{"compound": "PdNiAg2Sn4", "space_group": "P-3m1", "method": "DFT-PBEsol", "average volume per atom [A^3/atom]": 20}
{"compound": "hexagonal BaTiS3", "space_group": "P63/mmc", "system": "at 4.5 GPa", "method": "DFT-PBE", "ΔV/V [%]": -8.226}
{"compound": "Ba2ScTaO6", "space_group": "P4/mmm", "system": "-3.6% biaxial strain in the (001) plane", "method": "DFT-r2SCAN", "average volume per atom [A^3/atom]": 13}
{"compound": "wurtzite gallium(III) phosphide", "space_group": "P6₃mc, no. 186", "method": "DFT-r2SCAN", "theoretical energy band gap [eV]": 1.7, "measured": "GaP (P63mc): band gap 2.19 eV (nanostructure, film, 10 K, photoluminescence excitation)"}
{"compound": "SnNiCu₂", "space_group": "F4̄3m, no. 216", "system": "external pressure of 5 GPa", "method": "PET-OMat-S (machine-learned potential)", "average volume per atom [A^3/atom]": 13, "measured": "SnNiCu2 (Fm-3m) at ambient pressure: volume 13.26 Å³/atom (diffraction)"}
{"compound": "Al₃As₂Sb", "space_group": "P3m1, no. 156", "system": "(0001) in-plane biaxial strain of -1%", "method": "r2SCAN+D3(BJ)", "effective mass of electrons [m0]": 0.40}
{"compound": "loellingite iron diarsenide", "method": "DFT-PBEsol", "theoretical energy band gap [eV]": 0.2, "measured": "band gap 0.2 eV (marcasite)"}
{"compound": "ordered Ta₀.₇₅Nb₀.₂₅S₂", "system": "free-standing 2D crystal", "method": "DFT-PBEsol", "electron work function [eV]": 6.0}
{"compound": "AlBN₂", "space_group": "Cm, no. 8", "method": "DFT-PBEsol", "shortest Al–X distance (X in the first shell) [angstrom]": 1.858, "longest Al–X distance (X = first-shell neighbor) [angstrom]": 2.109}
{"compound": "CuLiAgS₂", "space_group": "I4̄m2, no. 119", "method": "SCAN", "theoretical energy band gap [eV]": 0.0}
{"compound": "Zn₅CuO₆", "space_group": "P3m1, no. 156", "method": "DFT-PBEsol", "average volume per atom [A^3/atom]": 12}
{"compound": "ScSbSe₂Te", "system": "free-standing 2D crystal, ε_biax = +1% in plane", "method": "DFT-PBE", "remark": "doubtful", "E_vac − E_VBM [eV]": 6.1}
{"compound": "FeVO4", "space_group": "Cmcm", "method": "DFT-PBEsol", "lattice parameter along the a axis [angstrom]": 5.618, "b [angstrom]": 8.200, "unit-cell edge length c [angstrom]": 6.099, "mass per unit volume [g/cm^3]": 4.037, "average distance from each atom to its closest neighbor [angstrom]": 1.749, "measured": "a = 5.628, b = 8.272, c = 6.112 Å (diffraction, on the paper's own axes); FeVO4 (P-1): density 3.6 g/cm³"}
{"compound": "GeSi₃C₃Sn", "space_group": "C2, no. 5", "method": "DFT-PBEsol", "lattice parameter along the a axis [angstrom]": 10.63, "b [angstrom]": 4.789, "unit-cell edge length c [angstrom]": 9.584, "mass per unit volume [g/cm^3]": 4.683, "average distance from each atom to its closest neighbor [angstrom]": 1.989, "β angle of the conventional unit cell [deg]": 115.0}
{"compound": "Ti₅W₂HfC₈", "space_group": "C2/m, no. 12", "method": "DFT-PBE", "ΔHf [eV per atom]": -0.7}
{"compound": "aluminium antimonide", "method": "TPSS", "average volume per atom [A^3/atom]": 30, "measured": "volume 28.86 Å³/atom (diffraction)"}
{"compound": "WTeO₆", "space_group": "P4/mmm, no. 123", "system": "external pressure of 3 GPa", "method": "DFT-PBEsol", "lattice parameter along the a axis [angstrom]": 3.781, "unit-cell edge length c [angstrom]": 7.547, "mass per unit volume [g/cm^3]": 6.271, "average distance from each atom to its closest neighbor [angstrom]": 1.888, "average of the 6 shortest interatomic distances from the Te site [angstrom]": 1.890}
{"compound": "GaBPSb", "space_group": "Pmm2", "method": "MACE-MPA-0 (machine-learned potential)", "remark": "doubtful: the cell is unstable against strain in DFT", "K0 [GPa]": 78}
{"compound": "Cu₃Sn₅O₈", "space_group": "P4mm, no. 99", "system": "-2.25% (001) biaxial strain, out-of-plane dimension fixed", "method": "rev-vdW-DF2", "average distance from each atom to its closest neighbor [angstrom]": 2.093, "shortest O–X distance (X in the first shell) [angstrom]": 1.920, "longest O–X distance (X = first-shell neighbor) [angstrom]": 2.238}
{"compound": "SnHfCs₄Cl₁₂", "space_group": "R3̄m, no. 166", "system": "(101̄0) in-plane biaxial strain of -1.5%", "method": "DFT-PBEsol", "strain component in the direction normal to (101̄0) [%]": 1.116}
{"compound": "ordered CdS₀.₅Te₀.₅", "space_group": "P3m1, no. 156", "method": "DFT-r2SCAN", "average volume per atom [A^3/atom]": 30}
{"compound": "PbSnSi₆", "space_group": "R3m, no. 160", "method": "PET-MAD-S 1.6 (machine-learned potential)", "Hill-averaged shear modulus GH [GPa]": 37.63, "Young's modulus (Voigt–Reuss–Hill average) [GPa]": 95.58, "c11 [GPa]": 125.9, "c12 [GPa]": 46.72, "c13 [GPa]": 36.73, "c33 [GPa]": 131.1}
{"compound": "W2GeSiO8", "space_group": "Cmmm", "method": "DFT-PBE", "theoretical energy band gap [eV]": 0.0}
{"compound": "Zn₂CdCoO₄", "space_group": "Pm, no. 6", "method": "DFT-PBE", "largest local spin magnetic moment μ_spin [μ_B]": 2.546}